DFT results

According to r2SCAN+U, Co₃P₆O₂₀ (space group C222₁, #20) has a density of 2.78 g cm⁻³ and a signed distance to the hull of all other phases (positive above) of 88 meV per atom.

At the r2SCAN+rVV10 level, a RuNb₄Ta₄(210) slab (space group I4/mmm, #139) shows a surface formation energy of 3.09 J m-2.

At the an independent-particle absorption spectrum (r2SCAN, shifted to HSE06's gap) level, Cd₂GeO₄ (space group R-3, #148) shows a calculated blueshift of the optical absorption onset from the electronic band gap of 0.14 eV, a birefringence Δn at 589 nm of 0.029 and a real part of the complex refractive index at 589 nm of 1.84.

According to r2SCAN+U+rVV10, Gd2MoO6 (space group C2/c) has a density of 7.17 g cm⁻³ and a signed distance to the hull of all other phases (positive above) of -58 meV per atom.

At the DD-r2SCANH with spin-orbit coupling level, Al₂InP₃ (space group Cc, #9) shows an energy by which the lowest direct gap exceeds the band gap with the DD-r2SCANH functional of 0.21 eV.

At the r2SCAN+U level, CrTiO4(SO4) (space group P3) shows an atomic volume of 13.5 Å^3/atom.

According to DFT-r2SCAN, layered perovskite RuSr₂O₄ (space group I4/mmm, #139) (remark: the magnetic order is undecided) has a net magnetic moment μ of 0.29 μ_B/atom.

At the DFT-HSE06 level, AgCd2AlS4 (space group I-42m) shows a calculated Eg^dir of 2.49 eV, a calculated E_gap with SO coupling of 2.45 eV, a density of 4.32 g cm⁻³ and a signed distance to the hull of all other phases (positive above) of 0 meV per atom.

At the DFT-PBEsol level, an AuHf(310) slab (space group Pm-3m, #221) shows a surface formation energy of 1.86 J m-2.

According to DFT-r2SCAN, PbRb₂O₃ (space group Cmc2₁, #36) has an atomic volume of 20.4 Å^3/atom. As measured, it has a volume of 20.34 Å³/atom (diffraction).

According to Boltzmann equation in r2SCAN, with Sr's mass set to 9, SrZr4(AsO4)6 (space group R-3) (temperature: 300, mass of: Sr, mass: 9.0) has a r²SCAN BTE mode-averaged phonon linewidth normalized by frequency at 300 K with mass substitution on one element of 8.03 %.

According to DFT-r2SCAN, Cu2CdSiTeSe3 (space group Cm) has an optical permittivity ε_opt of 9.11, a lowest optical phonon frequency ω_opt(Γ) of 46 cm^-1, a wavenumber of the highest vibrational mode at the Brillouin zone center with TO–LO splitting of 405 cm^-1 and a 1/ε∞ − 1/ε_0 of 0.0244.

At the DFT-r2SCAN level, a ThLa₄Sb₅(001) slab (space group I4/m, #87) shows a surface formation energy of 0.57 J m-2.

At the DFT-r2SCAN level, KRuF6 (space group R-3m) shows a maximum on-site magnetic moment of 1.62 μ_B, a saturation magnetic polarisation Js of 0.00 T and an energy of the lowest non-ferromagnetic order relative to the ferromagnetic state of -3 meV per magnetic atom.

According to DFT-r2SCAN, Sn₆NiPr₂ (space group Cmmm, #65) has a formation enthalpy of -0.53 eV per atom.

At the Boltzmann equation in r2SCAN, with Be's mass set to 65.4 level, BeZn₃S₄ (space group I-42m, #121) (temperature: 300, grain: 20, mass of: Be, mass: 65.4) shows an off-diagonal share of the phonon thermal conductivity at 300 K from r2SCAN Boltzmann transport with one atomic species assigned a different mass of 0.66 %, a r2SCAN BTE 4ph share of heat-carrying phonon scattering at T = 300 K with mass substitution on one element of 11.8 %, a mean free path Λ50 at which the normalized cumulative κ_lat reaches 0.5 (r²SCAN BTE, one element's mass modified, T = 300 K) of 279.9 nm, a r2SCAN phonon thermal conductivity in the a direction at 300 K from Boltzmann transport theory with one element's mass artificially altered of 27.01 W/mK, a r2SCAN lattice thermal conductivity κ_lat in the b direction at 300 K from the Boltzmann transport equation with one element's mass altered of 27.01 W/mK and a r²SCAN Boltzmann transport lattice thermal conductivity κ_lat along c at 300 K with an artificial mass for one element of 27.99 W/mK.

According to DFT-r2SCAN, the (100) surface of Mg4ZnSe5 (space group P21) has a surface formation energy of 0.47 J m-2.

At the DFT-r2SCAN level, a Rh₅Y(11-20) slab (space group P6/mmm, #191) shows a work function of 4.28 eV.

At the DFT-r2SCAN level, Zr₄YN₄ (space group I4/m, #87) shows a formation enthalpy of -1.74 eV per atom.

At the DFT-r2SCAN level, NbZrP (space group Pnma, #62) shows a plasma frequency anisotropy ωp,mid/ωp,max along the principal axes of 0.99, a fraction of incident solar radiation absorbed by a flat surface of 44 %, a light transmittance τv of a layer of thickness 200 nm under daylight illumination of 0.00 %, a localized surface plasmon resonance quality factor −ε1/ε2 at 555 nm of 0.00, a 555 nm reflectivity of 55 % and a reflectivity difference ΔR between polarisations at λ = 555 nm of 1 points.

According to strained cells' levels (r2SCAN, without spin-orbit coupling), AlCu₂BSe₄ (space group I-4, #82) has a hole deformation potential Ξh of 1.2 eV.

At the r2SCANh level, Cd₃CaO₄ (space group Cmmm, #65) shows a calculated band gap of 1.54 eV.

At the HSEsol level, InAsS (space group P2₁/m, #11) shows a net magnetic moment μ of 0.00 μ_B/atom.

According to DFT-HSE06, PbGa2I6 (space group R3) has a formation enthalpy of -0.65 eV per atom.

According to DFT-r2SCAN, Cd4OS3 (space group P-43m) has a density of 5.13 g cm⁻³, a signed distance to the hull of all other phases (positive above) of 68 meV per atom and a cohesive energy of 2.85 eV per atom.

At the DFT-r2SCAN level, Na2Sr2Ag15 (space group R-3m) shows a shear modulus of 25 GPa and an elastic modulus (E) of 66 GPa.

At the r2SCAN+rVV10 level, Hg₃TeSe₂ (space group Cc, #9) shows a density of 7.97 g cm⁻³, a signed distance to the hull of all other phases (positive above) of 21 meV per atom, a cohesive energy of 1.89 eV per atom and a Fermi-level density of states of 0.01 per eV per atom.

At the r2SCAN+U level, ZrMnPr₂O₆ (space group P2₁/c, #14) shows a density of 6.40 g cm⁻³ and a signed distance to the hull of all other phases (positive above) of -2 meV per atom.

At the DFT-r2SCAN level, ScB₃O₆ (space group Ibam, #72) (temperature: 300) shows a lattice thermal conductivity along the most conductive direction at 300 K (BTE, r2SCAN) of 9.55 W/mK, an average LTC at 300 K excluding isotope scattering, from r2SCAN Boltzmann transport calculations of 7.18 W/mK, a four-phonon contribution to the total scattering rate of heat-carrying phonons at 300 K (BTE, r2SCAN) of 8.0 %, a phonon mean free path at 50% cumulative lattice thermal conductivity at 300 K (BTE, r2SCAN) of 14.2 nm, a κ_lat along the a axis at 300 K from the phonon Boltzmann equation in r2SCAN of 5.89 W/mK and a κph(300 K) parallel to b from the Peierls–Boltzmann equation at the r²SCAN level of 5.65 W/mK.

According to DFT-r2SCAN, Zr5Ni4Al (space group P4/m) has a bulk modulus B of 140 GPa.

According to rev-vdW-DF2, GeAsTe (space group C2/m, #12) has a calculated band gap of 0.00 eV.

At the r2SCAN, from the elastic constants level, Sc₂O₂S (space group P6₃/mmc, #194) shows a longitudinal elastic wave velocity of the polycrystalline aggregate of 8.14 km/s, a transverse elastic wave velocity vt of the polycrystalline material of 4.45 km/s and a Debye temperature θD calculated from elastic constants of 620 K.